- NiBaAs (space group P63/mmc): r2SCAN (remark: the magnetic order is undecided) largest site-resolved magnetic moment 0.18 μB, saturation magnetization 0.04 T, magnitude of the spin polarization at the Fermi level 43 %, lowest energy among non-FM spin configurations, referenced to FM 0.0 meV per magnetic atom
- Mg3OsH8 (space group P-3m1): r2SCAN magnetization M 0.00 μ_B/atom
- K2ThO3 (space group C2/m), temperature: 300: Boltzmann equation in PET-MAD, on a structure that the potential relaxed and DFT didn't mean phonon thermal conductivity κph at 300 K from the Peierls-Boltzmann equation with a learned interatomic potential 1.25 W/m-K, κph at 300 K along the most thermally conductive direction, from the BTE using a machine learning potential (MLP) 1.60 W/m-K, min. principal κL (300 K, BTE, MLIP) 0.97 W/m-K, max-to-min anisotropy ratio of the phonon thermal conductivity at 300 K from BTE calculations with a machine-learned force field 1.65, Tr(κL)/3 of the isotope-pure crystal at 300 K from the phonon Boltzmann equation with an ML interatomic potential 1.25 W/m-K, phonon ⟨Γ/ω⟩ at 300 K (MLIP, BTE) 6.4 %
- InZnNi3Ge (space group P-6m2), non-spin-polarized: r2SCAN formation energy from the elements -0.23 eV/atom
- WNbCsO6 (space group P212121): r2SCAN (remark: without LO-TO splitting) maximum zone-center phonon frequency (no LO-TO splitting) 968 1/cm
- Tc3O8F5 (space group P-1): r2SCAN+rVV10 formation energy from the elements -1.70 eV/atom
- Ruddlesden-Popper MoSr2O4: r2SCAN+rVV10, from the optical spectrum ωp,intra 2.42 eV
- CdLi2GeO4 (space group Pmn21): r2SCAN+rVV10 volume 11.4 Å³/atom [experiment: volume 11.65 Å³/atom (diffraction)]